Calculated properties

Q: What does GGA-PBEsol give for Cd2STe (R3m, no. 160)?
A: The arithmetic mean of the Voigt and Reuss shear moduli is 15.00 GPa, the E_Hill is 40.81 GPa, the elastic modulus C11 is 73.12 GPa, the elastic modulus C12 is 37.20 GPa, the elastic modulus C13 is 34.59 GPa and the elastic modulus C33 is 80.25 GPa.

Task: estimate the PET-OMat-S (machine-learned potential) result for Hf2CoRu3Si4 (C222).
Answer: arithmetic mean of the Voigt and Reuss shear moduli 78.53 GPa and E_Hill 207.4 GPa

Task: estimate the MACE-MPA-0 (machine-learned potential) result for Sn2CGe (Pmn21, no. 31).
Answer: arithmetic mean of the Voigt and Reuss shear moduli 32.23 GPa and E_Hill 85.02 GPa

Q: What does LDA give for Zn3SeTe2 (P3m1, no. 156)?
A: The arithmetic mean of the Voigt and Reuss shear moduli is 23.56 GPa, the E_Hill is 62.35 GPa, the elastic modulus C11 is 95.32 GPa, the elastic modulus C12 is 42.58 GPa and the elastic modulus C13 is 37.87 GPa.

Q: What does MACE-MPA-0 (machine-learned potential) give for Al5N2P2As (Cm, no. 8)?
A: The arithmetic mean of the Voigt and Reuss shear moduli is 45.70 GPa and the E_Hill is 119.9 GPa.

Task: estimate the SevenNet-0 (machine-learned potential) result for AuScSe2 (P3m1, no. 156) (remark: doubtful: it relaxed to a cell whose proportions differ from the given one's by over 8%).
Answer: arithmetic mean of the Voigt and Reuss shear moduli 5.51 GPa, E_Hill 15.00 GPa, elastic modulus C11 53.44 GPa, elastic modulus C12 34.91 GPa, elastic modulus C13 4.58 GPa and elastic modulus C33 14.89 GPa

Q: What does SevenNet-0 (machine-learned potential) give for Pt2Cu3 (I4/mmm, no. 139) (remark: doubtful: it relaxed to a cell whose proportions differ from the given one's by over 8%)?
A: The arithmetic mean of the Voigt and Reuss shear moduli is 54.87 GPa, the E_Hill is 150.6 GPa, the elastic modulus C11 is 335.6 GPa, the elastic modulus C12 is 89.76 GPa, the elastic modulus C13 is 170.3 GPa and the elastic modulus C33 is 239.8 GPa.

Q: What does MACE-MPA-0 (machine-learned potential) give for Co3Pt3Al2 (Fmmm, no. 69)?
A: The arithmetic mean of the Voigt and Reuss shear moduli is 85.74 GPa and the E_Hill is 226.1 GPa.

Task: estimate the CHGNet 0.3.0 (machine-learned potential) result for RuWO5 (Amm2, no. 38).
Answer: arithmetic mean of the Voigt and Reuss shear moduli 50.76 GPa, E_Hill 138.5 GPa, Voigt-Reuss-Hill Poisson ratio ν_VRH 0.364, longitudinal sound speed in the polycrystalline material 6.099 km/s, transverse sound velocity vt of the polycrystalline aggregate 2.816 km/s and Debye temperature derived from elastic moduli 396.4 K

Q: What does PET-OMAD-S (machine-learned potential) give for AuScO2 (R-3m, no. 166)?
A: The arithmetic mean of the Voigt and Reuss shear moduli is 38.44 GPa, the E_Hill is 106.2 GPa, the elastic modulus C11 is 205.1 GPa, the elastic modulus C12 is 81.40 GPa, the elastic modulus C13 is 115.4 GPa and the elastic modulus C33 is 373.7 GPa.

Task: estimate the GFN1-xTB (tight binding) result for In3As2P (P3m1, no. 156).
Answer: arithmetic mean of the Voigt and Reuss shear moduli 16.56 GPa, E_Hill 45.32 GPa, elastic modulus C11 83.14 GPa, elastic modulus C12 46.41 GPa, elastic modulus C13 41.90 GPa and elastic modulus C33 90.67 GPa

Task: estimate the MACE-MPA-0 (machine-learned potential) result for Fe2PtNi (R3m, no. 160).
Answer: arithmetic mean of the Voigt and Reuss shear moduli 48.79 GPa, E_Hill 133.7 GPa, elastic modulus C11 283.1 GPa, elastic modulus C12 133.6 GPa, elastic modulus C13 108.7 GPa and elastic modulus C33 275.2 GPa

Task: estimate the rev-vdW-DF2 result for HfPtS4 (P2/m, no. 10).
Answer: arithmetic mean of the Voigt and Reuss shear moduli 24.23 GPa, E_Hill 60.69 GPa and Voigt-Reuss-Hill Poisson ratio ν_VRH 0.252

Task: estimate the r2SCAN+D3(BJ) result for ZrSSe (P-3m1, no. 164).
Answer: arithmetic mean of the Voigt and Reuss shear moduli 24.94 GPa, E_Hill 60.92 GPa, elastic modulus C11 130.3 GPa, elastic modulus C12 26.35 GPa and elastic modulus C13 8.84 GPa

Q: What does PW91 give for KMgAs (P4/nmm, no. 129)?
A: The arithmetic mean of the Voigt and Reuss shear moduli is 18.43 GPa, the E_Hill is 45.00 GPa, the elastic modulus C11 is 66.21 GPa, the elastic modulus C12 is 9.70 GPa and the elastic modulus C13 is 14.56 GPa.

Q: What does EAM (force field) give for Mo6AgPt (Pm-3, no. 200)?
A: The arithmetic mean of the Voigt and Reuss shear moduli is 110.0 GPa, the E_Hill is 285.7 GPa, the elastic modulus C11 is 423.6 GPa, the elastic modulus C12 is 143.6 GPa and the elastic modulus C44 is 93.49 GPa.

Task: estimate the GFN1-xTB (tight binding) result for wurtzite gallium mononitride.
Answer: arithmetic mean of the Voigt and Reuss shear moduli 52.92 GPa, E_Hill 134.5 GPa, elastic modulus C11 175.8 GPa, elastic modulus C12 64.59 GPa, elastic modulus C13 49.47 GPa and elastic modulus C33 201.1 GPa
Experiment gives GaN (P63mc) a shear modulus of 121 GPa (wurtzite, single crystal, indentation), a Young's modulus of 294 GPa, a C11 of 390 GPa (wurtzite), a C12 of 145 GPa (single crystal, 300 K), a C13 of 106 GPa (single crystal, 300 K) and a C33 of 398 GPa (wurtzite).

Q: What does rigid-ion Morse (force field) give for MgO (magnesium monoxide) (Fm-3m, no. 225)?
A: The arithmetic mean of the Voigt and Reuss shear moduli is 101.0 GPa, the E_Hill is 252.5 GPa, the elastic modulus C11 is 295.4 GPa, the elastic modulus C12 is 105.1 GPa, the elastic modulus C44 is 105.1 GPa and the Voigt-Reuss-Hill Poisson ratio ν_VRH is 0.250.
Experimentally, MgO (Fm-3m) has a shear modulus of 131 GPa, a Young's modulus of 315 GPa (ceramic, 293 K), a C11 of 297.1 GPa (single crystal, 298 K, adiabatic), a C12 of 95.4 GPa (single crystal, 298 K, adiabatic), a C44 of 148 GPa (periclase, single crystal, 298 K) and a Poisson's ratio of 0.175 (cubic, 293 K, polycrystal average from single-crystal data).

Task: estimate the WC result for YScN2 (P4/mmm) (remark: doubtful).
Answer: arithmetic mean of the Voigt and Reuss shear moduli 137.5 GPa, E_Hill 329.0 GPa, elastic modulus C11 361.8 GPa, elastic modulus C12 83.14 GPa, elastic modulus C13 88.79 GPa and elastic modulus C33 380.7 GPa

Task: estimate the PET-OMat-S (machine-learned potential) result for In2GaPAs2 (Imm2).
Answer: arithmetic mean of the Voigt and Reuss shear moduli 29.96 GPa, E_Hill 75.89 GPa, Voigt-Reuss-Hill Poisson ratio ν_VRH 0.267, empirically predicted hardness HV 4.524 GPa, longitudinal sound speed in the polycrystalline material 4.335 km/s and transverse sound velocity vt of the polycrystalline aggregate 2.446 km/s

Q: What does GGA-PBEsol give for MgZnO2 (P3m1, no. 156)?
A: The arithmetic mean of the Voigt and Reuss shear moduli is 42.84 GPa, the E_Hill is 115.9 GPa, the elastic modulus C11 is 198.2 GPa, the elastic modulus C12 is 112.5 GPa and the elastic modulus C13 is 98.53 GPa.

Q: What does PW91 give for hexagonal indium mononitride (remark: doubtful)?
A: The arithmetic mean of the Voigt and Reuss shear moduli is 53.74 GPa, the E_Hill is 141.1 GPa, the elastic modulus C11 is 204.6 GPa, the elastic modulus C12 is 98.26 GPa, the elastic modulus C13 is 77.20 GPa and the elastic modulus C33 is 214.4 GPa.
Experimentally, InN (P63mc) has a C12 of 104 GPa (wurtzite, 300 K). Experimentally, InN (P63mc) has a C11 of 225 GPa (film, grazing-incidence inelastic x-ray scattering), a C13 of 108 GPa (film, grazing-incidence inelastic x-ray scattering) and a C33 of 265 GPa (film, grazing-incidence inelastic x-ray scattering).

Q: What does PET-OMat-S (machine-learned potential) give for C14 Laves phase CaLi2 (P63/mmc) (on the lattice of CaMg2)?
A: The arithmetic mean of the Voigt and Reuss shear moduli is 2.86 GPa, the E_Hill is 8.10 GPa, the elastic modulus C11 is 20.99 GPa, the elastic modulus C12 is 15.56 GPa, the elastic modulus C13 is 11.36 GPa and the elastic modulus C33 is 22.62 GPa.

Task: estimate the SevenNet-l3i5 (machine-learned potential) result for MnFePt3Ni3 (P-4m2, no. 115).
Answer: arithmetic mean of the Voigt and Reuss shear moduli 72.19 GPa, E_Hill 196.9 GPa, elastic modulus C11 303.5 GPa, elastic modulus C12 192.4 GPa, elastic modulus C13 216.2 GPa and elastic modulus C33 315.1 GPa